CaAg2 (Imma): theory against experiment

Formation energy. Calculations give -0.257 eV/atom with r2SCAN+rVV10, -0.28 eV/atom with DFT-r2SCAN, -0.307 eV/atom with MACE-MPA-0 (machine-learned potential) and -0.279 eV/atom with DFT-PBEsol. Measurements give -72 kJ/mol, or -0.25 eV per atom (formation enthalpy, by solution calorimetry) and -72.31 kJ/mol, or -0.2498 eV/atom (formation enthalpy, KHg2 type, solution calorimetry).

Volume. Calculations give 23.92 Å³/atom with DFT-HSE06, 22.3 Å³/atom with DFT-PBEsol, 24.71 Å³/atom with BEEF-vdW, 24.14 Å³/atom with HISS, 21.47 Å³/atom with DFT (LDA), 23.7 Å³/atom with CHGNet 0.3.0 (machine-learned potential), 22.58 Å³/atom with r2SCAN+rVV10, 23.99 Å³/atom with MACE-MPA-0 (machine-learned potential), 23.01 Å³/atom with DFT-r2SCAN, 22.64 Å³/atom with optB86b-vdW and 22.65 Å³/atom with r2SCAN+D3(BJ)-ATM. Measurements give 23.05 Å³/atom (diffraction).